Calculated properties

Crystal & Symmetry & Case & experimental value & Method & Poisson's ratio (Hill) & Longitudinal wave velocity of the polycrystalline aggregate [km s⁻¹] & Speed of sound (shear waves, polycrystal) [km s⁻¹] & Debye temperature from elastic wave velocities [K] \\
\hline
GaBa$_2$SbO$_6$ & Fm$\bar{3}$m & - & - & HISS+SOC & 0.269 & 6.463 & 3.633 & 514.7 \\
YLa$_3$O & Pm$\bar{3}$m & - & - & AM05 & 0.253 & 3.911 & 2.250 & 249.2 \\
half-Heusler CoVGe & - & - & - & LDA & 0.296 & 6.668 & 3.587 & 505.1 \\
YLaIn$_4$ & F$\bar{4}$3m & - & - & HSE03 & 0.288 & 3.741 & 2.042 & 227.8 \\
double perovskite Sr2AlTaO6 & Fm-3m & - & - & GGA-PBEsol & 0.241 & 7.054 & 4.118 & 597.9 \\
zinc-blende GaN & F-43m & at 6 GPa & GaN (P63mc) at ambient pressure: Poisson's ratio 0.18 (single crystal, 298 K), longitudinal speed of sound 7.8 km/s (from the single-crystal elastic constants), transverse speed of sound 4.44 km/s (from the single-crystal elastic constants); GaN (wurtzite, P63mc) at ambient pressure: Debye temperature 600 K & r²SCAN & 0.280 & 7.746 & 4.283 & 636.6 \\
La3SnO & Pm-3m & - & - & GGA-PBEsol & 0.283 & 4.222 & 2.323 & 264.4 \\
W2IrNi & Pmm2 & - & - & GGA-PBEsol & 0.298 & 5.344 & 2.865 & 395.8 \\
Al$_5$CuO$_8$ & F$\bar{4}$3m & - & - & GGA-PBEsol & 0.320 & 8.694 & 4.473 & 710.6 \\
Hf$_4$CO$_3$ & Pm$\bar{3}$m & - & - & HSE & 0.337 & 5.024 & 2.493 & 365.8 \\
RhSi2 & Fm-3m & - & - & PET-OMAD-S (machine-learned potential) & 0.400 & 5.997 & 2.452 & 335.9 \\
MgK2ZnH6 & Fm-3m & - & - & GGA-PBEsol & 0.184 & 5.965 & 3.710 & 536.2 \\
WHf$_3$C$_4$ & Pm$\bar{3}$m & - & - & GGA-PBEsol & 0.215 & 6.364 & 3.836 & 557.8 \\
Ta$_2$NaRbO$_6$ & Fm$\bar{3}$m & - & - & GGA-PBEsol & 0.245 & 7.084 & 4.117 & 582.8 \\
LiCsSO$_4$ & F$\bar{4}$3m & - & - & GGA-PBEsol & 0.294 & 4.481 & 2.422 & 313.3 \\
AlCu$_2$Pt & P2/m & - & - & GGA-PBEsol & 0.340 & 4.921 & 2.423 & 344.3 \\